First-principles data

cubic perovskite lead titanium oxide, at 12 gigapascals | PW91 | calculated min. direct gap: 1.590 eV
HgZn₃S₄ (mercury zinc sulfide) in Cm, No. 8 | HSE06@PBE | calculated min. direct gap: 2.297 eV
Ge2Sc2Te5 in P-3m1 | LDA | calculated min. direct gap: 0.847 eV
Sc3InAlN5 in R3m, +2% uniaxial strain along [1-100] | GGA-PBE | calculated min. direct gap: 1.605 eV
SnSi₃O₈ in P3, No. 143, -3% equibiaxial strain in (0001) | HSE06@PBE | calculated min. direct gap: 5.402 eV
WMoTe₄ (tungsten molybdenum telluride) in P6̄m2, No. 187, (0001)-plane biaxial strain: -2.25%, cell clamped out of plane | GLLB-SC | calculated min. direct gap: 1.364 eV
GeSiO₄ in Cmmm, No. 65, +2% equibiaxial strain in (001) | GW (G₀W₀@PBE) | calculated min. direct gap: 5.063 eV
rhombohedral BFO in R3c, No. 161 | GGA-PBE (remark: doubtful) | calculated min. direct gap: 1.037 eV
Ge5Si3 in P3m1, -1.2% uniaxial strain along [0001] | HSE | calculated min. direct gap: 0.894 eV
CdZn₄Te₅ (cadmium zinc telluride) in I4̄m2, No. 119 | GGA-PBE | calculated min. direct gap: 0.907 eV
GaAl2BN4 in P3m1, at 9 GPa | HSE06@PBE | calculated min. direct gap: 5.145 eV
InGaSe2 in R3m | PBEsol+D3(BJ) | calculated min. direct gap: 0.386 eV
InSbSeTe₂, 2D slab, both in-plane lattice constants changed by -0.5% | HSEsol | calculated min. direct gap: 1.147 eV
ZrSnS4, sheet, +1.5% uniaxial strain in its plane, at right angles to a shortest lattice vector | WC | calculated min. direct gap: 0.807 eV
Ruddlesden-Popper Sr₂ZrO₄ in I4/mmm, No. 139, +0.8% equibiaxial strain in (001) | HSE06@PBE | calculated min. direct gap: 5.253 eV
CdZnSe₂ (cadmium zinc selenide) in P4̄m2, No. 115 | GW (G₀W₀@PBE) | calculated min. direct gap: 1.369 eV; vs experiment: CdZnSe2 (alloy, F-43m): band gap = 2.1 eV (experimental value quoted from Adachi's 2009 compilation)